Calculated properties

Crystal & Space group & System & Functional & Remark & Result & experimental value \\
\hline
Ba2ZnBiSb & Ima2 & +1.2% biaxial strain in the (100) plane & DFT-PBE & - & E$_{strain}$ 2.132 meV per atom; mean in-plane stress (negative in compression) 0.764 GPa & - \\
SnGe$_2$SiO$_8$ & Imm2 & under 8 GPa & DFT-r2SCAN & - & distance from silicon to the furthest atom in its first coordination sphere 1.832 Å; volume strain ε$_V$ -2.978 % & - \\
YScGa$_2$N$_4$ & R$\bar{3}$m & - & PET-MAD-S 1.6 (machine-learned potential) & - & formation enthalpy -1.07 eV per atom & - \\
CaSrTi$_2$O$_6$ & P4mm & - & DFT-PBEsol & - & V/N 11.7 Å³ per atom & - \\
octalithium silicate & P6$_3$cm & - & DFT-PBEsol & - & lattice parameter a 5.399 Å; unit-cell parameter c 10.62 Å; crystal density 2.226 g/cc; average nearest-neighbour interatomic distance 1.841 Å; shortest center-to-vertex distance in the O coordination polyhedron 1.642 Å; distance from oxygen to the furthest atom in its first coordination sphere 2.036 Å & a = 5.424, c = 10.626 Å (diffraction) \\
ZrTi$_3$Nb$_2$N$_6$ & P4/mmm & - & PET-OMat-S (machine-learned potential) & - & V/N 10.6 Å³ per atom & - \\
Cu$_2$SSe & P3m1 & +0.75% [0001] uniaxial strain & DFT-PBE & - & lattice parameter a 3.883 Å; unit-cell parameter c 17.25 Å; crystal density 5.265 g/cc; average nearest-neighbour interatomic distance 2.312 Å; shortest center-to-vertex distance in the S coordination polyhedron 2.248 Å; distance from sulfur to the furthest atom in its first coordination sphere 2.402 Å & - \\
LiMn2O3F & Pnma & - & PBE+U & - & largest local magnetic moment (spin contribution) 3.930 μB & - \\
ScSbSeTe$_2$ & - & atomically thin sheet, strained +2% along both in-plane axes & GLLB-SC & - & hole conductivity effective mass (directional harmonic mean) 0.271 m₀ & - \\
ScSr$_2$BiO$_6$ & Imm2 & - & SevenNet-0 (machine-learned potential) & - & V/N 14.6 Å³ per atom & - \\
Ba2ZrSnO6 & P4/mmm & - & DFT-PBE & - & V/N 14.8 Å³ per atom & - \\
Mo3IrO8 & R-3 & -2.4% biaxial strain in the (0001) plane, other dimensions held & DFT-HSE06 & - & theoretical band gap E$_g$ 0.00 eV & - \\
Cd$_2$ZnS$_2$Se & P3m1 & - & PET-OMat-S (machine-learned potential) & - & K$_0$ 52 GPa & - \\
Zr2Nb3N5 & R-3m & - & DFT-PBEsol & doubtful: it includes the strain energy of another functional's geometry & formation enthalpy -1.71 eV per atom & - \\
Ti$_3$V$_2$Ge$_3$ & P6$_3$/mcm & -0.8% [0001] uniaxial strain & SCAN & - & density of states within about 0.4 eV of the Fermi energy 0.666 states/eV per atom & - \\
B2 PdAl & - & under 5 GPa & DFT-PBEsol & - & V/N 13.9 Å³ per atom & - \\
HfSiO4 & P-421m & - & DFT-PBEsol & - & hole conductivity effective mass (directional harmonic mean) 2.182 m₀ & - \\
Ag$_3$SbSe$_3$ & R3c & lattice parameters set to Ag$_3$AsSe$_3$ values & DFT-PBE & - & average nearest-neighbour interatomic distance 2.568 Å; average of the 3 shortest interatomic distances from the Sb site 2.652 Å & - \\
Li$_2$PdIn & F$\bar{4}$3m & - & vdW-DF2 & - & D(E$_F$) 0.408 states/eV per atom; Fermi-surface average of v$_F$ 8.172 10⁵ m/s & - \\
AuCu$_2$AsSe$_3$S & Cm & - & PET-OMAD-S (machine-learned potential) & - & V/N 21.4 Å³ per atom & - \\
AlBN$_2$ & Pmma & under 3 GPa & rev-vdW-DF2 & without LO-TO splitting & top zone-centre optical mode 1269 cm-1 & - \\
Co15Al4 & P4/mmm & -3% biaxial strain in the (001) plane & DFT-PBEsol & - & lattice parameter a 3.439 Å; unit-cell parameter c 17.86 Å; crystal density 7.797 g/cc; average nearest-neighbour interatomic distance 2.404 Å; shortest center-to-vertex distance in the Al coordination polyhedron 2.432 Å; distance from aluminum to the furthest atom in its first coordination sphere 2.531 Å & - \\
SrMg & Pm-3m & on the lattice of SrHg & SevenNet-l3i5 (machine-learned potential) & without LO-TO splitting & top zone-centre optical mode 162 cm-1 & - \\
InGa$_3$Al$_2$As$_6$ & C2 & - & HSE06@PBE & - & theoretical E$_g$^dir 1.178 eV & - \\